Calculated properties

Crystal, Space group, System, Method, Remark, Top optical phonon [cm-1], experimental value
ordered Si0.5Ge0.5, "Pmma, No. 51", uniaxially strained by +1.2% along [001], Tersoff (force field), without LO-TO splitting, 507, "Si0.5Ge0.5 (diamond-type random alloy, Fd-3m): highest zone-centre phonon 490 cm⁻¹ (film, 300 K, Raman scattering)"
anti-NiAs-type NNb, -, -, DFT (r2SCAN), without LO-TO splitting, 665, -
N5Nb2Ti2Zr, "R3m, No. 160", -, PET-OMat-S (machine-learned potential), without LO-TO splitting, 548, -
luzonite-type In0.25Ga0.75As, -, -, DFT (r2SCAN), without LO-TO splitting, 251, -
cubic SZn, -, "+2% strain along the [111] axis, no transverse cell relaxation", DFT (PBEsol), without LO-TO splitting, 272, "unstrained SZn (F-43m): highest zone-centre phonon 278 cm⁻¹ (at 16 K, by Raman scattering)"
ordered Ta0.5Nb0.5P, "Imm2, No. 44", "-3% equibiaxial strain in (010), other strain components zero", DFT (r2SCAN), without LO-TO splitting, 430, -
AlGeLaO6Ti, "F-43m, No. 216", -, DFT (PBE), without LO-TO splitting, 809, -
AlZn, "Pmma, No. 51", -, BLYP, doubtful: it relaxed to a cell whose proportions differ from the given one's by over 8%; without LO-TO splitting, 279, -
InS2Se2Ta, "Pm, No. 6", +0.5% equibiaxial strain in (100), PBE+D3(BJ), without LO-TO splitting, 327, -
ordered Cd0.5Hg0.5Se, "P-4m2, No. 115", -, DFT (r2SCAN), without LO-TO splitting, 178, -
Mg2Cd2S3Se, Cmmm, "+2% biaxial strain in the (010) plane, other dimensions held", PET-OMAD-S (machine-learned potential), without LO-TO splitting, 270, -
PdSi, "F-43m, No. 216", pressure: 12 GPa, DFT (PBEsol), without LO-TO splitting, 396, -
Na2Li2SSe, R3m, -, DFT (PBE), without LO-TO splitting, 295, -
ordered Sn0.125Ge0.125Si0.75, "R3m, No. 160", +1.2% equibiaxial strain in (0001), DFT (PBE), without LO-TO splitting, 457, -
GeBiSbS4, I-4m2, -, PET-OMat-S (machine-learned potential), without LO-TO splitting, 228, -
Cu2ScGaO4, P-3m1, -, MACE-MPA-0 (machine-learned potential), without LO-TO splitting, 680, -
IPZn2, "P3m1, No. 156", -, PBE+D3(BJ), without LO-TO splitting, 351, -
SrBaTi2O6, P4/mmm, -, DFT (PBE), without LO-TO splitting, 715, -
ordered In0.5Ga0.5N, "P3m1, No. 156", -, DFT (PBEsol), without LO-TO splitting, 646, -
PbSrSn2O6, P4/mmm, -, DFT (r2SCAN), without LO-TO splitting, 754, -
ordered W0.5Mo0.5SSe, "P-6m2, No. 187", +0.5% equibiaxial strain in (0001), GFN1-xTB (tight binding), doubtful: it relaxed to a cell whose proportions differ from the given one's by over 8%; without LO-TO splitting, 395, -
rutile TiO2, P42/mnm, "+3% biaxial strain in the (110) plane, other dimensions held", DFT (LDA), without LO-TO splitting, 756, "unstrained TiO2 (rutile, P42/mnm): highest zone-centre phonon 826 cm⁻¹ (single crystal, B2g mode)"
GaIn5P6, "P31m, No. 157", -, PET-OMAD-S (machine-learned potential), without LO-TO splitting, 342, -
CoKO4, "I41/a, No. 88", -, PET-OMat-S (machine-learned potential), without LO-TO splitting, 855, -